* vanadium tin selenide (VSnSe4) (space group P2/m, No. 10): DFT-LDA density of electronic states g(E) within roughly 0.2 eV on either side of the Fermi level 0.568 states/eV per atom, spin polarization near the Fermi level 29.00 %, highest spin moment of any atom 0.742 μB
* In2SeTe, isolated sheet, +2% uniaxial strain in its plane, at right angles to a shortest lattice vector, other dimensions held: DFT (PBEsol) frequency of the lowest Γ-point optical mode (negative values denote imaginary frequencies) 33.25 1/cm
* strontium lead hafnium oxide (SrPbHf2O6) (space group P4/mmm, No. 123): DFT (PBE) formation energy per atom -2.9 eV atom⁻¹
* TiGe2 (space group Immm): DFT (PBEsol) mean atomic volume 16 Å^3/atom; vs experimental value: TiGe2 (Fddd): volume = 15.97 Å³/atom (diffraction)
* Li-Mg-Ag compound LiMg2Ag (space group Fm-3m, No. 225): MACE-MPA-0 (machine-learned potential) polycrystalline longitudinal sound velocity 4.443 km/s, transverse wave speed cT in a polycrystalline solid 2.535 km/s, θD from elastic constants 316.8 K
* Al2PAs (space group R3m), +1.5% biaxial strain in the (11-20) plane: DFT (PBEsol) a 3.977 Å, lattice constant c 19.61 Å, D_calc 3.002 g/cm3, average nearest-neighbor distance 2.409 Å, shortest As–neighbor distance in the first coordination shell 2.443 Å, longest As bond length in the first coordination shell 2.483 Å
* α-CsPbI3 (space group Pm-3m): PET-OMAD-S (machine-learned potential) mean atomic volume 49 Å^3/atom; vs experimental value: CsPbI3 (Pnma): volume = 44.39 Å³/atom (293 K, diffraction)
* Se3TeW2, isolated sheet, -1% biaxial strain in its plane: HSE06 hybrid DFT calculated band-gap energy 2.0 eV
* GaSeTeTl (space group P3m1, No. 156): PBE+D3(BJ) mean atomic volume 30 Å^3/atom
* zirconium titanium vanadium carbide (ZrTi2VC4) (space group Pmmm, No. 47): vdW-DF-cx mean atomic volume 10 Å^3/atom
* Ga5In3Se5Te3 (space group P3m1, No. 156), +1.5% biaxial strain in the (0001) plane: PET-OMat-S+D3(BJ) (machine-learned potential) strain energy per atom 3.246 meV atom⁻¹, mean in-plane stress (negative in compression) 1.194 GPa
* C15 TaV2: DFT (PBE) a 7.129 Å, D_calc 10.37 g/cm3, average nearest-neighbor distance 2.665 Å; vs experimental value: a = 7.16 Å (MgCu2 type, neutron diffraction)
* PrRu3B2 (space group P6/mmm), -3% biaxial strain in the (0001) plane: SevenNet-0 (machine-learned potential) mean atomic volume 13 Å^3/atom; vs experimental value: unstrained PrRu3B2 (P6/mmm): volume = 13.32 Å³/atom (diffraction)
* chalcopyrite CuAlS2 (space group I-42d), +2% uniaxial strain along [001], other dimensions held: DFT (PBE) average nearest-neighbor distance 2.310 Å, shortest Al–neighbor distance in the first coordination shell 2.298 Å, longest Al bond length in the first coordination shell 2.298 Å
* GeO8Si3 (space group C2, No. 5), -3% uniaxial strain along [001], other dimensions held: DFT-LDA strain energy per atom 1.818 meV atom⁻¹, uniaxial stress σ (positive in tension) -1.451 GPa
* Ag-Mo compound AgMo3 (space group Pm-3m, No. 221): EAM (force field) incompressibility 154 GPa